{"formula": "skutterudite IrAs3", "xc": "PBEsol", "elastic stiffness coefficient c33 [GPa]": 276, "elastic stiffness coefficient c44 [GPa]": 84.7, "elastic stiffness coefficient c66 [GPa]": 84.7}
{"formula": "GdVO4 (gadolinium vanadium oxide)", "sg": "I4_1/amd", "lab value": "volume = 13.63 Å³/atom (diffraction)", "xc": "optB88-vdW", "volume [Å3/atom]": 14}
{"formula": "CdI2-type HfTe2", "xc": "PBEsol", "ΔH_f [eV per atom]": -0.8}
{"formula": "LaRu4P12 (lanthanum ruthenium phosphide)", "sg": "Im-3", "lab value": "a = 8.056 Å (filled skutterudite)", "xc": "MS2", "cell parameter a [Å]": 8.059}
{"formula": "K2O2 (potassium oxide)", "sg": "Cmce", "lab value": "volume = 19.10 Å³/atom (diffraction)", "xc": "optB88-vdW", "volume [Å3/atom]": 19}
{"formula": "NaFeO2 (sodium iron oxide)", "sg": "Pna2_1", "lab value": "NaFeO2 (R-3m): saturation moment per atom = 1.25 μB (in a saturating field, pulsed-field magnetization to 25 T)", "xc": "optB88-vdW", "remark": "in its own antiferromagnetic order", "magnetic moment [Bohr magnetons per atom]": 0.0}
{"formula": "xenotime ErPO4", "xc": "r²SCANh", "remark": "the highest polar mode's", "long-wavelength transverse optical (TO) phonon frequency [cm-1]": 1082}
{"formula": "stannite Cu2CoSnS4", "xc": "OFR2", "ΔH_f [eV per atom]": -0.4}
{"formula": "Ce1 P2 S7 Tl2", "sg": "P2_1/c", "case": "using the r2SCAN-rVV10 relaxed structure", "xc": "LC-ωPBE", "theoretical VBM–CBM gap [eV]": 8.0}
{"formula": "Cd4 I3 P2", "sg": "Pbca", "lab value": "volume = 28.83 Å³/atom (diffraction)", "xc": "r2SCAN", "volume [Å3/atom]": 29}
{"formula": "MnWO4 (manganese tungsten oxide)", "sg": "P2/c", "xc": "PBE+D3", "remark": "D3 may have made this false; in its own antiferromagnetic order", "magnetic moment [Bohr magnetons per atom]": 0.0}
{"formula": "Ti-Be compound TiBe12", "sg": "I4/mmm", "lab value": "a = 7.35, c = 4.19 Å (D2b, alternative cell to larger D2a cell)", "xc": "HSE06+D3", "cell parameter a [Å]": 7.169, "c lattice constant [Å]": 4.041}